## K [Im-3m], at 2 GPa
GGA-PBEsol results
remark: doubtful
ρ(300 K): 1.2 micro-ohm cm
experiment: K (Im-3m) at ambient pressure: resistivity 7 μΩ cm (273 K)

## Li [Im-3m], at 1 GPa
r²SCAN results
ρ(300 K): 10.5 micro-ohm cm
experiment: Li (bcc, Im-3m) at ambient pressure: resistivity 8.55 μΩ cm (273 K)

## fcc Cu
r²SCAN results
ρ(300 K): 1.7 micro-ohm cm
experiment: resistivity 1.67 μΩ cm (fcc, 293 K)

## rock-salt TiC, P = 6 GPa
r²SCAN results
ρ(300 K): 10.7 micro-ohm cm
experiment: TiC (NaCl type, Fm-3m) at ambient pressure: resistivity 52 μΩ cm (298 K)

## α-Ta2C [P-3m1, trigonal], (0001)-plane biaxial strain: -2.4%
r²SCAN results
ρ(300 K): 13.7 micro-ohm cm
experiment: unstrained Ta2C (P-3m1): resistivity 49 μΩ cm (293 K)

## HfZr2C3 [I4/mmm]
GGA-PBEsol results
ρ(300 K): 17.1 micro-ohm cm

## VNbCB [R3m], on the lattice of VNbCN
GGA-PBEsol results
ρ(300 K): 26.6 micro-ohm cm

## CsCl-type MgLa
GGA-PBEsol results
ρ(300 K): 41.2 micro-ohm cm

## Pt [Fm-3m]
r²SCAN results
ρ(300 K): 10.6 micro-ohm cm
experiment: resistivity 9.83 μΩ cm (fcc, 273 K)

## bcc Ta, (001)-plane biaxial strain: -0.5%
r²SCAN results
ρ(300 K): 14.1 micro-ohm cm
experiment: unstrained Ta (bcc, Im-3m): resistivity 13 μΩ cm (298 K)

## Hf1 N2 Nb1 [P-6m2, hexagonal]
r²SCAN results
remark: doubtful
ρ(300 K): 52.3 micro-ohm cm

## CsCl-type TiRu, (001)-plane biaxial strain: -0.5%
GGA-PBEsol results
ρ(300 K): 5.0 micro-ohm cm

## Ru2 Ta1 Ti1 [P4/mmm, tetragonal]
r²SCAN results
ρ(300 K): 36.7 micro-ohm cm

## fcc Al
GGA-PBEsol results
ρ(300 K): 2.4 micro-ohm cm
experiment: resistivity 2.8 μΩ cm (293 K)

## phi-AgIn2 [I4/mcm, tetragonal], (001)-plane biaxial strain: +0.5%
GGA-PBEsol results
ρ(300 K): 10.3 micro-ohm cm

## CrB-type NbB
GGA-PBEsol results
ρ(300 K): 9.0 micro-ohm cm
experiment: resistivity 64.5 μΩ cm (293 K, compiled value from a 1956 measurement)